## As10Te3 (space group R-3m), pressurized to 1.5 GPa
r2SCAN+D3(BJ) results
unit cell dimension a: 3.848 angstrom
c lattice constant: 69.61 angstrom
mass density: 6.317 g cm⁻³
mean nearest-neighbor separation: 2.643 angstrom
shortest Te–X distance (X in the first shell): 2.768 angstrom
longest Te bond length in the first coordination shell: 2.926 angstrom

## C28H16N2 (space group C2/c), at 4.5 GPa
rVV10 results
unit cell dimension a: 10.16 angstrom
unit cell dimension b: 23.49 angstrom
c lattice constant: 6.588 angstrom
mass density: 1.635 g cm⁻³
mean nearest-neighbor separation: 1.165 angstrom
shortest N–X distance (X in the first shell): 1.344 angstrom
experiment: C28H16N2 (C2/c): a = 11.053, b = 23.965, c = 7.263 Å (190 K, on the paper's own axes)

## H2GaCl5 (space group P1)
HSE06+D3 results
unit cell dimension a: 5.347 angstrom
unit cell dimension b: 6.684 angstrom
c lattice constant: 6.769 angstrom
mass density: 2.001 g cm⁻³
mean nearest-neighbor separation: 1.700 angstrom

## Li3VO4 (space group P2/c)
hybrid DFT (HSE06) results
unit cell dimension a: 5.002 angstrom
unit cell dimension b: 5.809 angstrom
c lattice constant: 4.882 angstrom
mass density: 3.359 g cm⁻³
mean nearest-neighbor separation: 1.857 angstrom
cell angle beta (conventional cell): 108.9 degrees

## MgZn3O4 (space group Pm)
DFT-PBEsol results
unit cell dimension a: 5.193 angstrom
unit cell dimension b: 3.256 angstrom
c lattice constant: 5.609 angstrom
mass density: 4.979 g cm⁻³
mean nearest-neighbor separation: 1.971 angstrom
cell angle beta (conventional cell): 90.00 degrees

## PuGe2 (space group C2/c), under uniaxial strain of +1.5% in the [001] direction
DFT-PBEsol results
remark: doubtful: the cells may differ in a second way, such as a distortion that only some of them made, so their differences needn't come from the stated change
unit cell dimension a: 5.589 angstrom
unit cell dimension b: 5.583 angstrom
mass density: 10.51 g cm⁻³
mean nearest-neighbor separation: 2.627 angstrom
shortest Ge–X distance (X in the first shell): 2.430 angstrom
longest Ge bond length in the first coordination shell: 2.530 angstrom
experiment: unstrained PuGe2 (ThSi2 type, I41/amd): density = 10.98 g/cm³ (Ge-rich, X-ray density)

## Be2BO3H (space group R-3c), -1.5% isotropic strain within the (0001) plane
hybrid DFT (HSE06) results
unit cell dimension a: 4.369 angstrom
c lattice constant: 23.76 angstrom
mass density: 1.974 g cm⁻³
mean nearest-neighbor separation: 1.401 angstrom
shortest Be–X distance (X in the first shell): 1.457 angstrom
longest Be bond length in the first coordination shell: 1.595 angstrom

## LaCoGa6 (space group P4/mmm)
DFT (r2SCAN) results
unit cell dimension a: 4.230 angstrom
c lattice constant: 8.008 angstrom
mass density: 7.142 g cm⁻³
mean nearest-neighbor separation: 2.554 angstrom

## D03 trimanganese silicide, under uniaxial strain of +1% in the [111] direction
DFT-PBEsol results
remark: doubtful
unit cell dimension a: 5.576 angstrom
mass density: 7.392 g cm⁻³
mean nearest-neighbor separation: 2.408 angstrom
shortest Mn–X distance (X in the first shell): 2.408 angstrom
longest Mn bond length in the first coordination shell: 2.435 angstrom
average lateral strain: -0.231 %
experiment: unstrained Mn3Si (DO3, Fm-3m): a = 5.726 Å (powder, X-ray diffraction); unstrained Mn3Si (cubic, Fm-3m): density = 6.6 g/cm³

## arsenopyrite-type rhodium diantimonide
DFT (r2SCAN) results
unit cell dimension a: 6.656 angstrom
unit cell dimension b: 6.604 angstrom
c lattice constant: 6.735 angstrom
mass density: 8.659 g cm⁻³
mean nearest-neighbor separation: 2.627 angstrom
cell angle beta (conventional cell): 116.2 degrees
experiment: a = 6.616, b = 6.56, c = 6.686 Å (powder, on the paper's own axes), density = 8.89 g/cm³ (X-ray)

## Ag4NiIn3 (space group P2/m), +1% isotropic strain within the (100) plane
DFT (r2SCAN) results
unit cell dimension a: 4.655 angstrom
unit cell dimension b: 3.419 angstrom
c lattice constant: 9.491 angstrom
mass density: 9.282 g cm⁻³
mean nearest-neighbor separation: 2.771 angstrom
shortest Ag–X distance (X in the first shell): 2.866 angstrom

## bismuth selenide iodide (space group P21/m), +1% isotropic strain within the (100) plane
r2SCAN+D3(BJ) results
unit cell dimension a: 6.708 angstrom
unit cell dimension b: 4.268 angstrom
c lattice constant: 7.602 angstrom
mass density: 6.335 g cm⁻³
mean nearest-neighbor separation: 2.946 angstrom
shortest I–X distance (X in the first shell): 3.243 angstrom
experiment: unstrained BiSeI (Pnma): density = 7.16 g/cm³ (298 K, X-ray)

## AgAu5Sn4Sb4 (space group P-1)
DFT (r2SCAN) results
unit cell dimension a: 6.829 angstrom
unit cell dimension b: 6.838 angstrom
c lattice constant: 8.512 angstrom
mass density: 9.941 g cm⁻³
mean nearest-neighbor separation: 2.760 angstrom
shortest Sb–X distance (X in the first shell): 2.714 angstrom

## ordered Sr0.5Ca0.5Te2 (space group P4/nbm)
hybrid DFT (HSE06) results
unit cell dimension a: 6.939 angstrom
c lattice constant: 8.246 angstrom
mass density: 5.337 g cm⁻³
mean nearest-neighbor separation: 2.975 angstrom

## In3GaS4Te2 (space group Cm)
DFT (r2SCAN) results
unit cell dimension a: 13.71 angstrom
unit cell dimension b: 4.022 angstrom
c lattice constant: 11.90 angstrom
mass density: 4.465 g cm⁻³
mean nearest-neighbor separation: 2.470 angstrom
cell angle beta (conventional cell): 115.3 degrees

## Nb2CrMn3Ru6 (space group C2/m)
DFT-PBEsol results
unit cell dimension a: 8.607 angstrom
unit cell dimension b: 5.976 angstrom
c lattice constant: 6.727 angstrom
mass density: 10.12 g cm⁻³
mean nearest-neighbor separation: 2.592 angstrom
cell angle beta (conventional cell): 106.9 degrees